Calculations on Fe6AlGa [Pmmm] (3 + 3 superlattice) with DFT (PBEsol) yield a calculated E_gap of 0.00 eV.
With r2SCAN meta-GGA, we obtain for YLuTa2N4 [P-3m1] (1 + 1 superlattice) a calculated E_gap of 0.00 eV.
With DFT-LDA, we obtain for PtGaSi [P4/nmm] a calculated E_gap of 0.00 eV.
Calculations on Fe4Co2SiGe [P-4m2] (1 + 1 superlattice) with LAK yield a calculated E_gap of 0.00 eV.
With HSE06 hybrid DFT, we obtain for LaCuHg2 [Cmcm] a calculated E_gap of 0.00 eV.
With r2SCAN meta-GGA, we obtain for NbNiPt [Pmmn] (2 + 2 superlattice) a calculated E_gap of 0.00 eV.
Calculations on Cr6SnGe [P-3m1] (2 + 2 superlattice) with HSE06 hybrid DFT yield a calculated E_gap of 0.00 eV.
Measurements on CaF2 (Fm-3m) find a band gap of 12.2 eV (fluorite, low temperature). Calculations on fluorite calcium fluoride with DFT (PBEsol) yield a calculated E_gap of 7.25 eV.
Measurements on PbS0.5Se0.5 (alloy, Fm-3m) find a band gap of 0.33 eV (300 K). With HSE06 hybrid DFT, we obtain for Pb2SeS [R-3m] (1 + 1 superlattice) a calculated E_gap of 0.83 eV.
Experimentally, WC (P-6m2) has a band gap of 0 eV (a metal, no gap). Calculations on δ-tungsten carbide with HSE06 hybrid DFT yield a calculated E_gap of 0.00 eV.
With r2SCAN meta-GGA, we obtain for IrCd4 [Ccce] a calculated E_gap of 0.00 eV.
With revM06, we obtain for Zn4TeSSe2 [P222_1] (2 + 2 superlattice) a calculated E_gap of 3.54 eV.
With vdW-DF-cx, we obtain for Cu3Au-type NbIr3 a calculated E_gap of 0.00 eV.
Calculations on CaMnO2 [P4/mmm] (1 + 1 superlattice) with r2SCAN+SOC (remark: not the ground state) yield a calculated E_gap of 0.81 eV.
Calculations on In2SeS [P4/mmm] (1 + 1 superlattice) with HSE06 hybrid DFT yield a calculated E_gap of 0.00 eV.
With HSE06 hybrid DFT, we obtain for Cs2AuCuTeSe [C2/m] (2 + 2 superlattice) a calculated E_gap of 2.45 eV.
With PBEsol+SOC, we obtain for ZrNbAl [P4/nmm] a calculated E_gap of 0.00 eV.
Calculations on MoWN4 [P-6m2] (2 + 2 superlattice) with HSE06 hybrid DFT yield a calculated E_gap of 1.30 eV.
Calculations on Zr2SnPt [C2/m] (4 + 4 superlattice) with HSE12s yield a calculated E_gap of 0.00 eV.
With PBEsol+U, we obtain for Cu2InGaO4 [R-3m] (2 + 2 superlattice) a calculated E_gap of 1.17 eV.
Calculations on HgP2 [P6_3/mmc] with mBEEF yield a calculated E_gap of 0.43 eV.
When MgSe (zinc blende, F-43m) is measured, the band gap is 4.05 eV (300 K). Calculations on MgSe (magnesium selenide) [P4_2/mnm] with HSE12 yield a calculated E_gap of 3.94 eV.
With DFT (PBEsol), we obtain for CdHgAs4 [F222] a calculated E_gap of 0.00 eV.
Calculations on VMo2Si3C6 [P3m1] with OFR2 yield a calculated E_gap of 0.00 eV.
Calculations on YSF [C2/m] with DFT (PBEsol) yield a calculated E_gap of 2.77 eV.
With HSE06 hybrid DFT, we obtain for TaNbN2 [Pmm2] (1 + 1 superlattice) a calculated E_gap of 0.00 eV.
Calculations on Y2TaNbO8 [I-4] (1 + 1 superlattice) with HSE06 hybrid DFT yield a calculated E_gap of 5.50 eV.
With HSE06+D3, we obtain for HfTiS4 [P-3m1] (3 + 3 superlattice) a calculated E_gap of 1.10 eV.
With M08-SO, we obtain for Ca6SeTeS4 [C2] a calculated E_gap of 4.85 eV.
Calculations on CuHg2GaSe2S2 [Fmm2] (1 + 1 superlattice) with N12-SX yield a calculated E_gap of 0.66 eV.
Calculations on LuTi2Ir2 [I4/mmm] with PBEsol+SOC yield a calculated E_gap of 0.00 eV.
Calculations on GdLuTi4Ir4 [P4/nmm] (2 + 2 superlattice) with HSE06 hybrid DFT yield a calculated E_gap of 0.00 eV.